First-principles data

Rh₂Sr [P6₃/mmc, #194], (10-10) slab, film thickness 4.7 Å
functional: DFT (LDA)
calculated band gap: 0.00 eV
experiment: bulk Rh2Sr (Fd-3m): band gap = 0 eV (a metal, no gap)

Ge₅Si₃C₆ [P1, #1]
functional: DFT-r2SCAN
lattice constant a: 3.239 Å
lattice constant b: 4.748 Å
lattice constant c: 11.98 Å

SiSbTe3 [R-3], sheet, 1 layer
functional: HSE12s
ionization energy: 5.34 eV

LaAt₃ [Cmcm, #63]
functional: r2SCAN+D4
hole mass (harmonic mean over directions): 0.468 m_e

epsilon-Al₈Fe₅, germanium substituting for aluminum (11-fold site), 1 of 16 replaced
functional: DFT-PBEsol
substitution energy: 0.57 eV

A15 niobium stannide [Pm-3n, #223], silver substituting for tin, 1 of 8 replaced
functional: DFT-HSE06
substitution energy: 2.37 eV

AgLa₂Sr [P4mm, #99], (110) slab, film thickness 8.0 Å
functional: r2SCAN+D3(BJ)-ATM+SOC
density of states within about 0.2 eV of the Fermi level: 1.152 states/eV per atom

Y3Pt2Ni, (110) film, about 12 Å thick ({110} on the underlying cubic axes), with Ir for the outermost Pt
functional: SG4
work function: 3.27 eV

BeMgGe₂P₄ [I-4, #82]
functional: DFT-r2SCAN
bulk modulus: 81 GPa

Ag₁₄PdPt [Amm2, #38], neutral vacancy on the silver sublattice (site 5 of 7), simulation box of 32 atoms
functional: DFT-r2SCAN
density of states within about 0.4 eV of the Fermi level: 0.297 states/eV per atom

MgZnSe2 [Pna21], (100) surface, 10.6 Å film
functional: PET-OMat-S (machine-learned potential)
surface energy: 0.33 J/m²

SnGaAu₃ [P2₁/m, #11], (010) slab, film thickness 6.3 Å
functional: WC
remark: doubtful
density of states within about 0.2 eV of the Fermi level: 0.372 states/eV per atom

RhMg₂Ca [Pnma, #62], (010) slab, film thickness 11.7 Å
functional: DFT-HSE06
remark: doubtful
density of states within about 0.2 eV of the Fermi level: 0.412 states/eV per atom

Ga₅AlCu₄Sc₂ [Cmmm, #65]
functional: DFT-r2SCAN
density: 6.496 g/cm³
mean distance to the nearest neighbour: 2.566 Å
lattice constant a: 5.166 Å
lattice constant b: 8.888 Å
lattice constant c: 8.012 Å
mean distance from Al to its 8 nearest neighbours: 2.523 Å

Y₅Sb₃ [P6₃/mcm, #193]
functional: r2SCAN+SOC
density of states within about 0.4 eV of the Fermi level: 0.720 states/eV per atom

Sn₃TiS₈ [P2/m, #10], isolated sheet, 2-layer
functional: DFT-r2SCAN
electron effective mass: 0.45 electron masses

Al₃Fe₂Si [Fd-3m, #227], nickel substituting for silicon, 1 of 4 replaced
functional: DFT (LDA)
density of states within about 0.4 eV of the Fermi level: 0.678 states/eV per atom

Sr4GaBi [C2/c], (110) surface, 15.1 Å film
functional: DFT-HSE06
remark: doubtful: it includes the strain energy of another functional's geometry
surface energy: 0.39 J/m²

Sr2Mn2SnO8 [C2/m]
functional: PET-OMat-S+D3(BJ) (machine-learned potential)
bulk modulus: 115 GPa

SnZnPdIr [I-4m2, #119], neutral vacancy on the tin sublattice, simulation box of 32 atoms
functional: r2SCAN+D3(BJ)
density of states within about 0.4 eV of the Fermi level: 0.284 states/eV per atom

AgAuSn2Sb2 [Pca21]
functional: PET-MAD-S 1.6 (machine-learned potential)
bulk modulus: 68 GPa

AlTaTiC [P-6m2, #187], boron substituting for carbon, 1 of 8 replaced
functional: DFT-HSE06
density of states within about 0.4 eV of the Fermi level: 0.236 states/eV per atom

Sn2Si6C7Ge [Cm]
functional: DFT-PBEsol
density of states within about 0.4 eV of the Fermi level: 0.086 states/eV per atom

Pt2PdSi4 [R-3m], (10-11) surface, 9.9 Å film
functional: DFT-r2SCAN
mean distance to the nearest neighbour: 2.424 Å
distance between the film's outermost nuclei: 8.230 Å
shortest distance between two atoms: 2.381 Å